DFT results

1. BaPt2As (I-42d, tetragonal): r2SCAN a 5.230 Å, length of lattice vector c 16.17 Å, theoretical density 9.048 g cm⁻³, mean distance to the closest neighbouring atom 2.679 Å
2. La2Pt8NiPd (P-6m2, hexagonal): r2SCAN a 5.396 Å, length of lattice vector c 8.657 Å, theoretical density 15.24 g cm⁻³, mean distance to the closest neighbouring atom 2.716 Å
3. TiPtSi (P-62m, hexagonal): r2SCAN a 6.386 Å, length of lattice vector c 3.780 Å, theoretical density 10.11 g cm⁻³, mean distance to the closest neighbouring atom 2.493 Å
4. Pd6TeSe7 (Cm): r²SCAN+rVV10 a 22.54 Å, b-axis lattice constant 3.797 Å, length of lattice vector c 6.546 Å, theoretical density 7.861 g cm⁻³, mean distance to the closest neighbouring atom 2.492 Å, cell angle beta (conventional cell) 95.77 deg
5. neptunium trihydride (NpH3) (P-3m1, trigonal): PBEsol a 3.612 Å, length of lattice vector c 6.497 Å, theoretical density 10.86 g cm⁻³, mean distance to the closest neighbouring atom 2.068 Å, shortest H nearest-neighbour distance 2.016 Å, longest H–neighbour distance in the first coordination sphere 2.487 Å [measured: NpH3 (P-3c1): density = 9.64 g/cm³ (298 K)]
6. Ge2SnCl7F (Cm, monoclinic): r²SCAN+rVV10 a 11.12 Å, b-axis lattice constant 8.731 Å, length of lattice vector c 6.050 Å, theoretical density 3.179 g cm⁻³, mean distance to the closest neighbouring atom 2.292 Å, cell angle beta (conventional cell) 109.1 deg
7. TaTiW4 (C2/m, monoclinic), -1.6% axial strain in the [010] direction: r2SCAN a 10.22 Å, b-axis lattice constant 3.128 Å, length of lattice vector c 6.377 Å, theoretical density 16.52 g cm⁻³, mean distance to the closest neighbouring atom 2.724 Å, shortest Ti nearest-neighbour distance 2.785 Å
8. La8Sb3As2S3 (C2/m, monoclinic), +1% axial strain in the [001] direction: r2SCAN a 15.30 Å, b-axis lattice constant 8.788 Å, length of lattice vector c 8.907 Å, theoretical density 5.857 g cm⁻³, mean distance to the closest neighbouring atom 3.095 Å, shortest La nearest-neighbour distance 3.055 Å
9. MnPtCu2 (P4/mmm, tetragonal), external pressure of 2.5 GPa: r2SCAN a 3.740 Å, length of lattice vector c 3.741 Å, theoretical density 11.96 g cm⁻³, mean distance to the closest neighbouring atom 2.645 Å
10. Ga3AlP2As2 (Fmm2, orthorhombic), under biaxial strain of +0.5% in the (100) plane: HSE06 a 7.850 Å, b-axis lattice constant 7.911 Å, length of lattice vector c 11.20 Å, theoretical density 4.279 g cm⁻³, mean distance to the closest neighbouring atom 2.402 Å, shortest P nearest-neighbour distance 2.388 Å
11. RuCo2NiSi2 (P3m1): PBEsol a 3.948 Å, length of lattice vector c 4.905 Å, theoretical density 8.373 g cm⁻³, mean distance to the closest neighbouring atom 2.356 Å
12. Ba4Sn3Ge9 (Cm, monoclinic), -1.6% axial strain in the [001] direction: r2SCAN a 11.50 Å, b-axis lattice constant 11.40 Å, length of lattice vector c 8.466 Å, theoretical density 6.112 g cm⁻³, mean distance to the closest neighbouring atom 2.821 Å, shortest Ba nearest-neighbour distance 3.403 Å
13. β-molybdenum disilicide, -1.5% axial strain in the [0001] direction: HSE06 a 4.590 Å, length of lattice vector c 6.450 Å, theoretical density 6.440 g cm⁻³, mean distance to the closest neighbouring atom 2.519 Å, shortest Mo nearest-neighbour distance 2.532 Å, longest Mo–neighbour distance in the first coordination sphere 2.675 Å [measured: unstrained MoSi2 (C40, hexagonal, P6222): density = 6.29 g/cm³ (X-ray); unstrained MoSi2 (CrSi2 type, hexagonal, P6222): a = 4.596, c = 6.55 Å (300 K)]
14. RuGa2 (Fddd, orthorhombic), under biaxial strain of -0.5% in the (001) plane: HSE06 a 4.702 Å, b-axis lattice constant 8.132 Å, length of lattice vector c 8.708 Å, theoretical density 9.595 g cm⁻³, mean distance to the closest neighbouring atom 2.559 Å, shortest Ga nearest-neighbour distance 2.559 Å [measured: RuGa2 (orthorhombic TiSi2 type, Fddd): a = 8.19, c = 8.712 Å (ceramic, powder XRD, on the paper's own axes)]
15. BaPd2Ga (R-3m, rhombohedral), under biaxial strain of -1.5% in the (0001) plane: r2SCAN a 4.355 Å, theoretical density 7.494 g cm⁻³, mean distance to the closest neighbouring atom 2.771 Å, longest Ba–neighbour distance in the first coordination sphere 3.787 Å, lattice strain perpendicular to the (0001) planes 1.322 %
16. HfZr2TiN4 (C2, monoclinic): PBEsol a 6.321 Å, b-axis lattice constant 12.63 Å, length of lattice vector c 5.472 Å, theoretical density 8.656 g cm⁻³, mean distance to the closest neighbouring atom 2.199 Å, cell angle beta (conventional cell) 125.2 deg
17. Li3NbS2Se2 (Cmm2, orthorhombic): HSE06 a 8.501 Å, b-axis lattice constant 8.985 Å, length of lattice vector c 6.179 Å, theoretical density 2.363 g cm⁻³, mean distance to the closest neighbouring atom 2.387 Å, shortest Nb nearest-neighbour distance 2.258 Å
18. InGaS3 (P63/mmc, hexagonal): r2SCAN a 3.966 Å, length of lattice vector c 15.53 Å, theoretical density 4.406 g cm⁻³, mean distance to the closest neighbouring atom 2.457 Å
19. Sc2NbB6 (P6/mmm, hexagonal): r2SCAN a 5.398 Å, length of lattice vector c 3.440 Å, theoretical density 4.738 g cm⁻³, mean distance to the closest neighbouring atom 2.020 Å, shortest B nearest-neighbour distance 1.786 Å, longest B–neighbour distance in the first coordination sphere 1.827 Å
20. CdHgOTe (P-4, tetragonal), under biaxial strain of -0.75% in the (001) plane: r2SCAN a 5.798 Å, length of lattice vector c 11.66 Å, theoretical density 7.735 g cm⁻³, mean distance to the closest neighbouring atom 2.391 Å, shortest Cd nearest-neighbour distance 2.203 Å, longest Cd–neighbour distance in the first coordination sphere 2.228 Å
21. La5Y3Sb8 (R-3m, rhombohedral): r2SCAN a 9.102 Å, length of lattice vector c 22.26 Å, theoretical density 6.037 g cm⁻³, mean distance to the closest neighbouring atom 3.189 Å
22. Cu3NbS3Se (R3m, rhombohedral): HSE06 a 7.992 Å, length of lattice vector c 9.517 Å, theoretical density 4.341 g cm⁻³, mean distance to the closest neighbouring atom 2.330 Å
23. PdCo2PtGe2 (Amm2, orthorhombic): PBEsol a 5.171 Å, b-axis lattice constant 4.441 Å, length of lattice vector c 6.996 Å, theoretical density 11.67 g cm⁻³, mean distance to the closest neighbouring atom 2.426 Å, shortest Ge nearest-neighbour distance 2.402 Å
24. Sr6Pt2Au (P-31m), +1.2% biaxial strain in the (0001) plane: r2SCAN a 7.620 Å, length of lattice vector c 7.073 Å, theoretical density 5.196 g cm⁻³, mean distance to the closest neighbouring atom 3.042 Å, shortest Sr nearest-neighbour distance 3.023 Å, longest Sr–neighbour distance in the first coordination sphere 3.189 Å
25. Pd5ZnBi (P4/mmm, tetragonal): r2SCAN a 3.947 Å, length of lattice vector c 7.696 Å, theoretical density 11.17 g cm⁻³, mean distance to the closest neighbouring atom 2.742 Å, shortest Zn nearest-neighbour distance 2.736 Å, longest Zn–neighbour distance in the first coordination sphere 2.791 Å
26. B2PAs (I-42d): HSE06 a 4.643 Å, length of lattice vector c 9.274 Å, theoretical density 4.236 g cm⁻³, mean distance to the closest neighbouring atom 1.986 Å
27. MgInSnSb (P4mm), -0.75% uniaxial strain along [001]: r2SCAN a 3.371 Å, length of lattice vector c 9.043 Å, theoretical density 6.133 g cm⁻³, mean distance to the closest neighbouring atom 3.181 Å, shortest Mg nearest-neighbour distance 3.095 Å, longest Mg–neighbour distance in the first coordination sphere 3.371 Å
28. HfZrTaS6, atomically thin sheet: r2SCAN a 3.556 Å, b-axis lattice constant 18.55 Å, mean distance to the closest neighbouring atom 2.500 Å, thickness between the outermost atoms 2.969 Å, shortest Zr nearest-neighbour distance 2.550 Å, longest Zr–neighbour distance in the first coordination sphere 2.580 Å
29. HfTa2AlC4 (P-1): r2SCAN a 3.151 Å, b-axis lattice constant 5.454 Å, length of lattice vector c 5.489 Å, theoretical density 11.47 g cm⁻³, mean distance to the closest neighbouring atom 2.198 Å
30. bismuth niobate (BiNbO4) (Cmc21, orthorhombic), -2% axial strain in the [010] direction: r2SCAN a 3.927 Å, b-axis lattice constant 14.79 Å, length of lattice vector c 5.648 Å, theoretical density 7.408 g cm⁻³, mean distance to the closest neighbouring atom 2.009 Å, shortest Nb nearest-neighbour distance 1.851 Å [measured: unstrained BiNbO4 (phase not stated): density = 7.297 g/cm³ (from XRD lattice parameters)]
31. Ag2ZnSnS3Te (Cm, monoclinic): HSE06 a 8.203 Å, b-axis lattice constant 7.888 Å, length of lattice vector c 7.450 Å, theoretical density 5.144 g cm⁻³, mean distance to the closest neighbouring atom 2.461 Å, cell angle beta (conventional cell) 123.4 deg
32. In2Al2PAs3 (P3m1): r2SCAN a 4.114 Å, length of lattice vector c 13.60 Å, theoretical density 4.495 g cm⁻³, mean distance to the closest neighbouring atom 2.490 Å